Computed values

NiPtGeSi in Pm by PET-OMat-S (machine-learned potential) -> atomic volume 14 Å3/atom
ZrTiSr2O6 in P4/mmm by TPSS -> formation energy per atom -3.3 eV atom⁻¹
Rb4WS4 in P-43m by optB88-vdW -> near-Fermi-level density of states (DOS, window half-width ≈ 0.2 eV) 1.062 states/eV per atom
AlInZn3O6 in R3m, -1% [0001] uniaxial strain by HSE06+D3(BJ) -> calculated minimum direct band gap 3.145 eV
GaAgPtMg in F-43m by rev-vdW-DF2 -> formation energy per atom -0.3 eV atom⁻¹
Ag2InGaTe4 in Ama2 by PET-OMAD-S (machine-learned potential) -> atomic volume 32 Å3/atom
GeSi3 in P2/m, -0.8% biaxial strain in the (100) plane by SevenNet-0 (machine-learned potential) -> atomic volume 21 Å3/atom
Cu2SbBr in P3m1 by PET-OMat-S (machine-learned potential) (remark: without LO-TO splitting) -> maximum zone-center phonon frequency (no LO-TO splitting) 219 cm-1
Zn4HgTe5 in I-4 by DFT-PBEsol -> formation energy per atom -0.4 eV atom⁻¹
WSeS (tungsten sulfoselenide), two-dimensional (2D) nanosheet by DFT (LDA) (remark: doubtful) -> electron affinity χ 3.5 eV
B2 ZnAu in Pm-3m by DFT-PBEsol -> near-Fermi-level density of states (DOS, window half-width ≈ 0.2 eV) 0.233 states/eV per atom, mean magnitude of the group velocity on the Fermi surface 15.22 10⁵ m/s, melting temperature T_m 833.5 K; vs expt.: melting point 744 °C
AlGa2As3 in P3m1, +1.2% isotropic strain within the (0001) plane by PBEsol+D3(BJ) -> conduction-band effective mass 0.05 m0
GaMg2AgSe4 in Pmn21 by DFT-PBEsol -> harmonic average of the effective mass of holes over crystal directions 0.446 m0
BiSbSe3 in C2 by PET-OMAD-S (machine-learned potential) -> atomic volume 27 Å3/atom
CsLiMoSe4 in F-43m by PET-MAD-S 1.6 (machine-learned potential) -> lowest zone-centre optic mode frequency (negative when imaginary) -39.36 cm-1
MgGeO3 (magnesium metagermanate) in C2/m by DFT-PBEsol -> formation energy per atom -2.2 eV atom⁻¹; vs expt.: MgGeO3 (phase not stated): formation enthalpy -1208.3 kJ/mol (298 K)
PtSnS4 in P2/m by PBE+D3(BJ) -> harmonic average of the effective mass of holes over crystal directions 0.499 m0
BaHF (barium hydride fluoride) in F-43m by DFT-PBEsol -> ε(0) 9
KSnPBr2 in P-6m2 by DFT-PBEsol -> lowest zone-centre optic mode frequency (negative when imaginary) -227.1 cm-1
PbF2 in Fm-3m, +3% biaxial strain in the (111) plane by GW (G0W0 from PBE) -> calculated energy band gap 6.2 eV; vs expt.: unstrained PbF2 (Fm-3m): band gap 5.84 eV (298 K, reflectance)
KNaPbN2 in P-4m2, -0.75% uniaxial strain along [110] by CHGNet 0.3.0 (machine-learned potential) -> energy difference ΔE with respect to the unstrained lattice 0.393 meV per atom, σ_uniaxial (tensile > 0) -0.768 GPa
Co4Mn2SiSb in R-3m by DFT (LDA) -> crystal density 8.947 g/cm3, mean nearest-neighbor separation 2.358 Å, a-axis length 4.005 Å, mean distance between the silicon site and the 8 closest atoms 2.403 Å
Pb2ZrTiO6 (PZT 50/50) in P4/mmm by SevenNet-0 (machine-learned potential) -> formation energy per atom -2.4 eV atom⁻¹
Zr2LaNaO6 in P4/mmm by DFT-PBE -> lowest zone-centre optic mode frequency (negative when imaginary) -95.13 cm-1
ZnCdSSe in P3m1, -0.8% [0001] uniaxial strain by DFT (LDA) -> lowest zone-centre optic mode frequency (negative when imaginary) 43.22 cm-1
CrMoW3N5 in P3m1, -0.5% [0001] uniaxial strain by DFT-PBEsol -> near-Fermi-level density of states (DOS, window half-width ≈ 0.2 eV) 0.632 states/eV per atom, spin polarisation in the vicinity of the Fermi level 15.00 %, energy difference ΔE with respect to the unstrained lattice 0.544 meV per atom, σ_uniaxial (tensile > 0) -3.201 GPa
wurtzite MgO in P63mc, at 3 GPa by HSE06@PBE -> calculated minimum direct band gap 5.132 eV; vs expt.: MgO (Fm-3m) at ambient pressure: band gap 7.8 eV (direct)
TiPb2TaO6 in Fm-3m by DFT-PBEsol -> atomic volume 13 Å3/atom
moissanite-6H (silicon carbide), initial structure: P63mc by PBE+D3(BJ) (remark: doubtful: it includes the strain energy of another functional's geometry) -> formation energy per atom -0.3 eV atom⁻¹; vs expt.: formation enthalpy -65.2 kJ/mol (6H, 298 K)
B2 MgAu in Pm-3m by DFT-PBEsol -> near-Fermi-level density of states (DOS, window half-width ≈ 0.2 eV) 0.280 states/eV per atom, mean magnitude of the group velocity on the Fermi surface 12.96 10⁵ m/s
Mo5Ti3N8 in Pmm2, -1.5% [001] uniaxial strain by DFT-r2SCAN -> a-axis length 2.873 Å, lattice constant b 11.20 Å, lattice constant c 4.870 Å, crystal density 7.789 g/cm3, mean nearest-neighbor separation 2.136 Å, min. Ti–1NN distance 2.120 Å
Ge2SSe3 in C2 by DFT-PBE -> min. Ge–1NN distance 2.265 Å, distance from Ge to its farthest first-shell neighbor 2.401 Å